DFT results

formula; symmetry; method; volume [Å^3/atom]; experiment
MnFe2Co; I4/mmm; DFT (r2SCAN); 11.7; -
W2C; P-31m; DFT (r2SCAN); 12.5; -
iron(II) oxide; I4/mmm; r2SCAN+U; 10.4; FeO (R-3m): volume 10.07 Å³/atom (8 K, diffraction)
Zr3Al2; P42/mnm; DFT (r2SCAN); 20.5; -
LuBiO4; P2/c; DFT (r2SCAN); 12.6; -
Tl2SiS3; P-1; r2SCAN+rVV10; 25.9; -
Ba2MnSe3; Pnma; r2SCAN+rVV10; 30.0; volume 30.18 Å³/atom (diffraction)
KPrMo2O8; C2/c; hybrid DFT (HSE06); 14.8; -
Na2Ti3O7; P21/m; DFT-PBEsol; 12.0; volume 12.16 Å³/atom (diffraction)
Pr24Mg7Nb; P4/mmm; DFT (r2SCAN); 32.3; -
InSbTe3; R3m; vdW-DF-cx; 31.0; -
Ti4BN2; Cmcm; DFT-PBEsol; 10.8; -
Ga3O3(AsO4); R3m; r2SCANh; 11.4; -
CaMg5P4; P-3m1; hybrid DFT (HSE06); 20.4; -
Sn3As4; P-43m; r2SCAN+rVV10; 27.5; -
Ho4Ge3Si; Pmm2; DFT (r2SCAN); 21.9; -
Ti5N2; C2/c; DFT (LDA); 12.5; -
Mn2ZnN; Cmcm; DFT (r2SCAN); 11.8; -
MgCd3Se4; P-43m; HSEsol; 27.4; -
double perovskite Sr2ScSbO6; P21/c; hybrid DFT (HSE06); 13.0; -
Tl2HfO3; P21/m; r2SCAN+rVV10; 17.6; -
2H-tantalum disulfide; P63/mmc; r2SCAN+rVV10; 19.7; volume 19.18 Å³/atom (diffraction)
calcium pyroantimonate; Imma; DFT (r2SCAN); 12.7; Ca2Sb2O7 (Fd-3m): volume 12.27 Å³/atom (diffraction)
Lu2Se2S; R-3m; rev-vdW-DF2; 25.4; -